We ran HSE06 on HgZn₅Se₂Te₄ (P3m1, trigonal) and found that its electron effective mass m* is 0.11 m_0.
When beta-PbO (+2.4% (100) biaxial strain) is calculated with DD-RSH-CAM, the theoretical lowest direct bandgap is 3.640 eV. Experiment gives unstrained PbO (P4/nmm) a smallest direct gap of 2.84 eV (300 K, optical absorption).
We ran r2SCAN on the Mn-Fe-Pt-Ni compound Mn₄FePtNi₄ (P4mm, tetragonal) and found that its formation enthalpy is -0.3 eV/atom.
We ran PBEsol on the Mn-Fe-Ni compound MnFe₂Ni (P4/mmm, tetragonal) ((001)-plane biaxial strain: +1.6%, cell clamped out of plane) (remark: doubtful) and found that its net spin moment is 0.8 μB/atom.
When Pb₂Ge₃C (Cm, monoclinic) (external pressure of 2 GPa) is calculated with PBEsol, the mean atomic volume is 23 A^3/atom.
We ran r2SCAN on Pb4BiSbBr2 (P2/m) and found that its volumetric mass density is 7.953 g/cm3, its mean distance to the closest neighbouring atom is 3.197 angstrom, its a is 7.900 angstrom, its unit cell dimension b is 4.629 angstrom, its lattice parameter c is 8.005 angstrom and its angle β between the conventional lattice vectors a and c is 109.8 degrees.
When SbBPAs (R3m) is calculated with rVV10, the theoretical electronic band gap is 0.0 eV.
We ran r²SCAN+D4 on Al₆Se₅S (P3m1, trigonal) (external pressure of 1.5 GPa) and found that its electron effective mass m* is 0.44 m_0.
When CoRu₂Sb (cobalt ruthenium antimonide) (Fm3̄m, cubic) is calculated with HSE06, the net spin moment is 0.6 μB/atom.
We ran r2SCAN on Cd₄Zn₂S₃Te₃ (Cm, monoclinic) and found that its theoretical lowest direct bandgap is 0.560 eV.
When Al3BN4 (Imm2) is calculated with r2SCAN, the theoretical lowest direct bandgap is 3.373 eV.
When the Hf-Pd-In compound HfPd₂In (P4/mmm, tetragonal) is calculated with LDA, the electronic density of states near the Fermi level (within about 0.2 eV) is 0.505 states/eV per atom and the avg. Fermi velocity vF is 4.068 10⁵ m/s.
We ran r2SCAN on C₁₀H₆Cl₂N₂O₄ (P1̄, triclinic) (-2% (001) biaxial strain) and found that its theoretical electronic band gap is 1.5 eV.
We ran optPBE-vdW on La2SnI2 (R-3m) (remark: without LO-TO splitting) and found that its top zone-centre optical mode is 147 1/cm.
When AuCl3 (P21/c) (+0.75% biaxial strain in the (001) plane) is calculated with rMS-RPBEl, the median optical transition energy is 4.772 eV.
We ran SG4 on Hf₂SnGeO₈ (Cmmm, orthorhombic) and found that its orientationally averaged effective hole mass (harmonic average) is 1.740 m_0, its GH is 105.6 GPa, its Hill-averaged Young's modulus is 272.5 GPa, its VRH Poisson's ratio is 0.290 and its polycrystalline longitudinal sound velocity is 6.644 km/s.
We ran PBEsol on Pb5S2Se2Te (R3m) and found that its theoretical electronic band gap is 0.3 eV.
We ran PET-OMat-S (machine-learned potential) on Nb₃CoNi₂Si₃ (niobium cobalt nickel silicide) (P3m1, trigonal) (-0.5% (0001) biaxial strain) and found that its strain energy per atom is 0.380 meV atom⁻¹ and its average in-plane stress (σxx + σyy)/2 (tensile > 0) is -0.814 GPa.
We ran MACE-MPA-0 (machine-learned potential) on CsK3S2 (P-4m2) and found that its mean atomic volume is 38 A^3/atom.
We ran PBEsol on the Pt-Rh-Ni-Al compound PtRhNiAl₃ (P4mm, tetragonal) (-2.4% axial strain in the [110] direction) and found that its electronic density of states near the Fermi level (within about 0.2 eV) is 0.329 states/eV per atom.
When YInMn₂O₇ (yttrium indium manganese oxide) (Imma, orthorhombic) is calculated with PET-OMat-S (machine-learned potential), the bulk modulus B is 173 GPa.
When Zr3MoC4 (I4/mmm) (on the lattice of Ti3MoC4) is calculated with r2SCAN, the mean distance to the closest neighbouring atom is 2.154 angstrom and the average distance from the Zr site to its 6 nearest neighbors is 2.165 angstrom.
We ran r2SCAN on GaAl₄BP₆ (P3m1, trigonal) and found that its electron effective mass m* is 0.22 m_0.
We ran HSE06 on Ga3AuO6 (P-1) (on the lattice of Sc3AuO6) and found that its theoretical lowest direct bandgap is 3.128 eV.